1. SnSi₆C₇ (space group R3m): DFT (PBE) lattice constant a 3.165 Å, lattice constant c 54.62 Å, density 3.902 g/cm³, mean distance to the nearest neighbour 1.906 Å, shortest distance from C to its first shell of neighbours 1.849 Å, longest distance from C to its first shell of neighbours 2.057 Å
2. LaFe₂BSi (space group Cmcm): DFT (PBE) lattice constant a 4.084 Å, lattice constant b 10.68 Å, lattice constant c 6.877 Å
3. MnGa2S4 (space group I-4), spins ferromagnetic: DFT (PBEsol) lattice constant a 5.363 Å, lattice constant c 10.32 Å, density 3.610 g/cm³, mean distance to the nearest neighbour 2.315 Å [experimental value: MnGa2S4 (I-4): a = 5.46 Å (single crystal, X-ray diffraction); MnGa2S4 (α, C2/c): density 3.6 g/cm³ (X-ray density)]
4. TlInV2O8 (space group P-1): PBE+U lattice constant a 7.139 Å, lattice constant b 7.156 Å, lattice constant c 7.669 Å
5. RbMnAs₃O₉ (space group P-6c2): PBE+U lattice constant a 7.204 Å, lattice constant c 10.65 Å
6. hcp elemental ruthenium, +2.25% biaxial strain in the (0001) plane: DFT (r2SCAN) lattice constant a 2.766 Å, lattice constant c 4.217 Å, density 12.01 g/cm³, mean distance to the nearest neighbour 2.645 Å, shortest distance from Ru to its first shell of neighbours 2.645 Å, longest distance from Ru to its first shell of neighbours 2.766 Å [experimental value: unstrained Ru (hcp, P63/mmc): a = 2.704, c = 4.281 Å, density 12.4 g/cm³ (293 K)]
7. PtPdSi₂ (space group Pmn2₁): DFT (PBE) lattice constant a 3.563 Å, lattice constant b 5.626 Å, lattice constant c 6.072 Å, density 9.761 g/cm³, mean distance to the nearest neighbour 2.445 Å
8. perovskite lanthanum indium oxide: DFT (PBE) lattice constant a 6.011 Å, lattice constant b 8.346 Å, lattice constant c 5.770 Å, density 6.924 g/cm³, mean distance to the nearest neighbour 2.232 Å [experimental value: a = 5.94, b = 8.216, c = 5.723 Å (295 K, diffraction, on the paper's own axes)]
9. ordered Hf₀.₇₅Zr₀.₂₅O₂ (space group Pmm2), at 4 GPa: DFT (PBEsol) lattice constant a 3.553 Å, lattice constant b 7.106 Å, lattice constant c 5.120 Å, density 9.693 g/cm³, mean distance to the nearest neighbour 2.062 Å, shortest distance from Hf to its first shell of neighbours 2.060 Å
10. Mn₂FeNi₉ (space group Cmmm), -2% biaxial strain in the (001) plane: DFT (PBEsol) lattice constant a 4.849 Å, lattice constant b 14.56 Å, lattice constant c 3.584 Å, density 9.110 g/cm³, mean distance to the nearest neighbour 2.413 Å, shortest distance from Ni to its first shell of neighbours 2.404 Å
11. MgZn₂O₃ (space group P3m1): DFT-LDA lattice constant a 3.194 Å, lattice constant c 7.774 Å, density 4.909 g/cm³, mean distance to the nearest neighbour 1.948 Å
12. HfMoCN (space group P3m1): DFT (PBE) lattice constant a 3.025 Å, lattice constant c 5.565 Å, density 11.31 g/cm³, mean distance to the nearest neighbour 2.202 Å, shortest distance from N to its first shell of neighbours 2.205 Å, longest distance from N to its first shell of neighbours 2.292 Å